Calculated properties

Within r2SCAN+rVV10, Fe4GeTe2 (R-3m) is found to have an average volume per atom of 19.4 Å³/atom.

Within HSEsol, tetragonal Cs2PdBr5 (P4/mmm, #123) is found to have an average volume per atom of 37.2 Å³/atom.

Within r2SCAN meta-GGA, tetragonal NbNi6Al (P4/mmm, #123) is found to have an average volume per atom of 11.5 Å³/atom.

orthorhombic Ce4AuN4Br3 (Amm2, #38) was studied in r2SCAN meta-GGA, where its average volume per atom equals 20.2 Å³/atom.

In the lab, Cs3Bi2Br9 (P-3m1) shows a volume of 38.79 Å³/atom (diffraction). rhombohedral caesium bismuth bromide (Cs3Bi2Br9) (R3m, #160) was studied in r2SCAN+rVV10, where its average volume per atom equals 37.0 Å³/atom.

Within r2SCAN meta-GGA, trigonal Ti6Sb2N (P-3m1, #164) is found to have an average volume per atom of 16.0 Å³/atom.

cubic potassium hexafluorotantalate(V) (KTaF6) (Fm-3m, #225) was studied in r2SCAN meta-GGA, where its average volume per atom equals 23.6 Å³/atom.

Within r2SCAN+U, orthorhombic NiMnF4 (Pmc21, #26) is found to have an average volume per atom of 12.6 Å³/atom.